compound & symmetry & case & functional & remark & result & experiment \\
\hline
W$_{2}$VMo & Fm$\bar{3}$m & - & AM05 & - & volume 14.8 Å³/atom & - \\
PtZnSrO4 & P2/m & - & MACE-MPA-0 (machine-learned potential) & - & shear modulus (Hill average) 38.37 GPa; Young's modulus (Hill average) 102.1 GPa; highest zone-centre vibration of the computed cell 499.9 cm⁻¹; energy of mixing from Zn2PtO4 and Sr2PtO4 in the Cmmm structure -27.36 meV/atom; Poisson's ratio (Hill average) 0.331; longitudinal speed of sound in a polycrystal 4.689 km/s & - \\
aluminum monoselenide & R3m & - & r²SCAN+D3(BJ) & without LO-TO splitting & highest zone-center phonon frequency 465 cm-1 & - \\
ordered Ge$_{0.2}$Si$_{0.8}$ & I$\bar{4}$m2 & under an applied pressure of 0.5 GPa & r²SCAN & - & calculated smallest direct gap 0.689 eV & - \\
ZrV$_{5}$C$_{6}$ & P4/mmm & - & PBEsol & - & bulk modulus 292 GPa & - \\
Ba$_{3}$La$_{3}$AlGa$_{2}$Si$_{3}$ & C2 & at the lattice parameters of Ca$_{3}$La$_{3}$AlGa$_{2}$Si$_{3}$ & r²SCAN & - & density of states within about 0.4 eV of the Fermi level 0.553 states/eV per atom & - \\
YGa$_{2}$ & Cmcm & - & PBEsol & - & density of states within about 0.2 eV of the Fermi level 0.458 states/eV per atom & - \\
WTiSe$_{3}$Te & P3m1 & -1.5% isotropic strain within the (0001) plane & r²SCAN+D3(BJ) & - & volume 21.8 Å³/atom & - \\
ordered Ga$_{0.75}$Al$_{0.25}$N & P$\bar{4}$3m & +2.4% isotropic strain within the (001) plane & PBEsol & - & energy relative to the unstrained cell 9.703 meV/atom; mean in-plane stress, positive in tension 5.734 GPa & - \\
AgZnInSe$_{3}$ & Cm & - & PBEsol & without LO-TO splitting & highest zone-center phonon frequency 227 cm-1 & - \\
TaPt & P4/mmm & - & LDA & - & density of states within about 0.2 eV of the Fermi level 0.553 states/eV per atom; mean Fermi velocity 6.407 10⁵ m/s & - \\
LaYZnAl & Imm2 & - & r²SCAN+rVV10 & - & density of states within about 0.4 eV of the Fermi level 0.689 states/eV per atom & - \\
NbPt & P4/mmm & - & HSE06 & - & formation energy -0.77 eV/atom & - \\
Nb$_{2}$TiAu$_{2}$ & I4/mmm & - & MACE-MPA-0 (machine-learned potential) & - & formation energy -0.14 eV/atom & - \\
MnRuAl & P4/nmm & - & HSE06 & - & elastic constant C33 364.0 GPa; elastic constant C44 186.4 GPa; Poisson's ratio (Hill average) 0.242; longitudinal speed of sound in a polycrystal 7.201 km/s; transverse speed of sound in a polycrystal 4.203 km/s; elastic Debye temperature 601.8 K & - \\
tungstenite (tungsten disulphide) & P6$_{3}$/mmc & - & optB88-vdW & - & volume 18.4 Å³/atom & volume = 17.68 Å³/atom (diffraction) \\
Na$_{2}$LiPO$_{4}$ & I$\bar{4}$2m & - & MACE-MPA-0 (machine-learned potential) & - & elastic constant C44 26.03 GPa; Poisson's ratio (Hill average) 0.318; longitudinal speed of sound in a polycrystal 6.157 km/s; transverse speed of sound in a polycrystal 3.180 km/s; elastic Debye temperature 453.2 K & - \\
YRu$_{2}$Ga$_{2}$C & P4/mmm & at the lattice parameters of YFe$_{2}$Ga$_{2}$C & r²SCAN & - & lowest optical phonon at the zone centre (negative if imaginary) 75.21 cm⁻¹ & - \\
Ta$_{3}$Mo$_{3}$Al$_{2}$C$_{4}$ & P$\bar{3}$m1 & - & r²SCAN+SOC & - & volume 12.8 Å³/atom & - \\
B20 nickel monosilicide & P2$_{1}$3 & -3% isotropic strain within the (001) plane & HSEsol & - & calculated band gap 0.00 eV & unstrained NiSi (Pnma): band gap = 0 eV (a metal, no gap) \\
CaZr2TeO8 & Cmmm & -3% biaxial strain in the (001) plane & SevenNet-l3i5+D3(BJ) (machine-learned potential) & without LO-TO splitting & highest zone-center phonon frequency 837 cm-1 & - \\
CsKAg$_{2}$ZrS$_{4}$ & P2 & -1.2% isotropic strain within the (010) plane & r²SCAN & - & calculated smallest direct gap 2.820 eV & - \\
MnRh & Pm-3m & +2.4% biaxial strain in the (110) plane, other dimensions held & r²SCAN & - & net magnetic moment 2.12 μB/atom & - \\
La$_{2}$PtO$_{2}$ & I4/mmm & - & WC & - & volume 19.3 Å³/atom & - \\